Simulation summary

* LiMgAs (space group R-3m): HSE calculated band gap 1.95 eV
* V5Ba5O14 (space group P-3m1, No. 164): r2SCAN+U ρ 5.53 g cm⁻³, formation energy with respect to competing phases 1 meV/atom
* β-strontium hafnium sulfide: r2SCAN+rVV10 shear modulus G 44 GPa, Young modulus 112 GPa
* Mn2Na7Cl9F2 (space group C2/m, No. 12): a learned potential, on a structure that the potential relaxed and DFT didn't MLIP-relaxed volume (no DFT relaxation) 21.32 A^3/atom, ΔEf with both energy and relaxation from an ML potential instead of DFT -2.160 eV atom⁻¹, MLIP energy above competing phases (MLIP-relaxed structure, no DFT relaxation) 38 meV/atom
* scheelite-type BaWO4 (space group I41/a): an optimally tuned hybrid (PBE-based) tuned short-range exact-exchange admixture 25.6 %, spread of the WF selected for tuning 1.09 Å²
* CuCo2S4 (space group Fd-3m): r2SCAN+rVV10 ρ 4.96 g cm⁻³, formation energy with respect to competing phases -45 meV/atom, cohesive energy Ec 4.31 eV atom⁻¹, DOS(EF) 0.57 per eV per atom; vs experimental value: density = 4.85 g/cm³ (carrollite, mineral, given as specific gravity)
* Te7SCl2 (space group Cm, No. 8): HSE calculated band gap 1.25 eV
* NiNbB (space group Pnma, No. 62): a learned potential, quasi-harmonic to first order, on a structure that the potential relaxed and DFT didn't MLIP-predicted c-axis CTE at 300 K 8.3 ppm/K
* LaMnSbO (space group P4/nmm): r2SCAN+rVV10 calculated Eg^dir 1.00 eV
* MnKO2 (space group C2/m, No. 12): r2SCAN+U+rVV10 ρ 4.09 g cm⁻³
* CuFeS2 (space group I-42d), transition: Néel: r2SCAN fit to orders, mean field mean-field Néel temperature T_N from energy mapping 1463 K
* BBi3N (space group P2, No. 3): r²SCAN net spin moment 0.00 μB/atom
* alpha-alumina (space group R-3c, No. 167): r²SCAN high-frequency dielectric constant ε∞ (r2SCAN) 3.05; vs experimental value: electronic permittivity = 3.1 (single crystal, 300 K)
* MoCr3O8 (space group Immm, No. 71): PBE+U V/N 10.4 A^3/atom
* Ta2Ni3Ir2Pt (space group Amm2): r²SCAN ρ 16.90 g cm⁻³, formation energy with respect to competing phases 27 meV/atom, cohesive energy Ec 6.76 eV atom⁻¹, DOS(EF) 0.24 per eV per atom
* CdCu2SiSe4 (space group I-42m, No. 121): HSEsol net spin moment 0.00 μB/atom
* Sn2Pt2La (space group P4/nmm, No. 129): GGA-PBE V/N 23.2 A^3/atom
* zircon-type ScPO4 (space group I41/amd): r2SCAN+rVV10 V/N 10.4 A^3/atom; vs experimental value: volume = 10.50 Å³/atom (diffraction)
* Be2CoB2 (space group Immm, No. 71): r²SCAN shear modulus G 97.2 GPa, Young modulus 252 GPa
* WHgRa2O6 (space group R-3, No. 148): r2SCANh calculated Eg^dir 3.99 eV, ρ 10.00 g cm⁻³, formation energy with respect to competing phases 34 meV/atom
* CuNiMn2Sb2 (space group P-4m2, No. 115): GGA-PBE formation energy per atom -0.03 eV atom⁻¹
* La2PtSe4 (space group I-42d): GGA-PBEsol ρ 6.36 g cm⁻³
* CeRbS2 (space group R-3m, No. 166): r²SCAN largest site-resolved magnetic moment 1.00 Bohr magnetons, μ_0M_s 0.10 T, energy by which FM order is favored over the best competing order 0.0 meV per magnetic atom
* CdAu2PtCa4 (space group P4/mmm, No. 123): r²SCAN V/N 23.6 A^3/atom